When SrLaCu₂Sb₂ [P-3m1] is calculated with N12-SX, the theoretical bandgap energy is 0.00 eV. When the (101) surface of TiAu2 [I4/mmm] (15.8 Å film) is calculated with GGA-PBEsol, the mean density of states in a window of roughly ±0.2 eV centred on E_F is 0.839 states/eV per atom, the near-E_F spin polarization is 16.70 % and the maximum site-projected spin moment is 0.327 μ_B. We ran GGA-PBEsol on Mg substituting for Si in stishovite (SiO2) [P42/mnm] (1 in 16) and found that its theoretical largest eigenvalue gap in the neighborhood of the Fermi level is 5.207 eV and its theoretical E_LUMO − E_HOMO is 0.000 eV. When undoped SiO2 (P42/mnm) is measured, the optical gap is 8.75 eV (single crystal, 290 K, optical absorption threshold). When the (001) surface of SrY2F8 [C2] (5.1 Å film) is calculated with HSE, the E_vac − E_CBM is 1.18 eV.